DFT results

[hybrid DFT (HSE06)] PbSiO4 (Cmmm, orthorhombic): calculated direct band gap = 1.252 eV
[DFT (LDA)] β-cristobalite silica (I-42d, tetragonal), under biaxial strain of +1% in the (001) plane: calculated direct band gap = 5.464 eV; vs experimental value: unstrained SiO2 (P42/mnm): optical gap 8.75 eV (single crystal, 290 K, optical absorption threshold)
[hybrid DFT (HSE06)] TiGe3O8 (Immm, orthorhombic), at the lattice parameters of TiSi3O8: calculated direct band gap = 3.989 eV
[DFT (LDA)] tetragonal bismuth oxychloride (P4/nmm, tetragonal): calculated direct band gap = 2.821 eV; vs experimental value: smallest direct gap 3.5 eV (298 K, optical absorption)
[HSE06@PBE] Ag2Mg2CS (P4mm): calculated direct band gap = 1.122 eV
[PBE+D3(BJ)] AlCl3 (C2/m), -2% biaxial strain in the (001) plane: calculated direct band gap = 5.187 eV
[LDA (VWN)] SiS2-type beryllium iodide: calculated direct band gap = 3.953 eV
[DFT-PBEsol] SiC (P63mc), +0.8% biaxial strain in the (0001) plane: calculated direct band gap = 2.962 eV; vs experimental value: unstrained SiC (cubic, F-43m): smallest direct gap 6.0 eV (300 K)
[SCAN] As3N5 (Imm2, orthorhombic): calculated direct band gap = 1.938 eV
[HSE06@PBE] KLiNb2O6 (R32): calculated direct band gap = 3.826 eV
[HSE06@PBE] W3MoSe6Te2 (Pm, monoclinic): calculated direct band gap = 1.406 eV
[AM05] InBN2 (P3m1), on the lattice of GaBN2: calculated direct band gap = 1.697 eV
[GW (G0W0 from PBE)] CO2 (P3221): calculated direct band gap = 9.312 eV
[GW (G0W0 from PBE)] LaYSe3 (P3m1): calculated direct band gap = 2.466 eV
[HSE06@PBE] strontium metaniobate (P4/mmm, tetragonal), under biaxial strain of +2.25% in the (001) plane: calculated direct band gap = 4.013 eV; vs experimental value: unstrained SrNb2O6 (P21/c): band gap 4.18 eV (powder, UV-vis diffuse reflectance absorption edge)
[HSE06@PBE] Cd4SSeTe2 (P3m1, trigonal), under biaxial strain of +1.5% in the (0001) plane: calculated direct band gap = 0.883 eV
[HSE03] cubic silver oxide, uniaxially strained by +1.5% along [110], zero transverse strain: calculated direct band gap = 0.949 eV; vs experimental value: unstrained Ag2O (Pn-3m): band gap 1.2 eV (300 K)
[HSE06+D3(BJ)-ATM] ScCdInO4 (R3m, rhombohedral), P = 7.5 GPa: calculated direct band gap = 2.896 eV
[HSE06@PBE] WMoSe2Te2 (P-6m2, hexagonal), under biaxial strain of -0.5% in the (0001) plane: calculated direct band gap = 1.041 eV
[HSE06@PBE] Ru4Ge3Si (R3, rhombohedral), under biaxial strain of -2% in the (0001) plane (remark: doubtful: the step to a band edge, which was taken from another method's bands, may not hold here): calculated direct band gap = 0.355 eV
[HSEsol] LiNiO6I (P312, trigonal): calculated direct band gap = 2.915 eV
[DFT-PBEsol] rock-salt lithium chloride (Fm-3m, cubic), +4.5% biaxial (110) strain at constant perpendicular cell length: calculated direct band gap = 5.750 eV; vs experimental value: unstrained LiCl (NaCl structure, Fm-3m): band gap 9.4 eV
[HSE06@PBE] MgZn2CdO4 (Pm): calculated direct band gap = 2.403 eV
[DFT (LDA)] Sc2GaAlO6 (Cm, monoclinic): calculated direct band gap = 2.845 eV